Computed values

hafnium iridium rhodium arsenide (Hf4IrRh3As4) in P-43m, #215 by PBEsol -> E_f -0.96 eV/atom
USSe in Pnma by HSE12s -> total magnetic moment per atom 0.67 μB per atom; vs lab value: saturation moment per atom = 0.3633 μB (2 K, SQUID magnetometry)
Pt2CuIn intermetallic in I4/mmm, #139, (1 0 0) surface plane, 6.0 Å thick layer by r2SCAN -> mean nearest-neighbour (NN) spacing 2.683 Å, geometric slab thickness excluding atomic radii 4.520 Å, minimum distance between any two atoms 2.620 Å
bismuth titanium oxide (Bi2Ti2O7) in C2/m, #12, (1 1 0) surface plane, 11.2 Å thick layer by r2SCAN+D3(BJ) -> calculated bandgap energy 3.03 eV; vs lab value: bulk Bi2Ti2O7 (pyrochlore, Fd-3m): band gap = 2.8 eV (approximate)
ruthenium indium oxide (RuInO4) in P2/c, #13 by MACE-MPA-0 (machine-learned potential) (remark: not the ground state) -> lowest zone-center optical phonon frequency (negative if imaginary) 101.0 cm^-1
cesium rubidium gallium fluoride (Cs2RbGaF6) in Fm-3m, #225, (1 1 0) surface plane, 9.7 Å thick layer by rev-vdW-DF2 (remark: doubtful: it includes the strain energy of another functional's geometry) -> surface energy γ 0.46 J/m^2
MgHgO2 in C2/c by PBEsol -> aggregate shear-wave velocity V_S 2.230 km s⁻¹, elastic-constant Debye temperature T_D 316.4 K
Ir2Co4Pt intermetallic in C2, #5 by PET-OMat-S (machine-learned potential) -> cell volume per atom 12.6 Å³/atom
LaAu2 intermetallic, (110)-oriented film, t ≈ 8 Å, outermost Au atoms replaced with Ag by PBEsol -> DOS near E_F (about ±0.2 eV) 0.806 states/eV per atom
CsGaBiH in P3m1, (11-20) surface, 13.6 Å film by AM05 (remark: doubtful: it includes the strain energy of another functional's geometry) -> surface energy γ 0.30 J/m^2
cadmium sulfide (CdS) in R3m, #160, (11-20) surface plane, 8.2 Å thick layer by HSE06 -> mean nearest-neighbour (NN) spacing 2.480 Å, geometric slab thickness excluding atomic radii 6.589 Å, minimum distance between any two atoms 2.450 Å
Sr2PdAl intermetallic in R3m, #160, (11-20) surface plane, 8.7 Å thick layer by r2SCAN (remark: doubtful) -> DOS near E_F (about ±0.2 eV) 0.901 states/eV per atom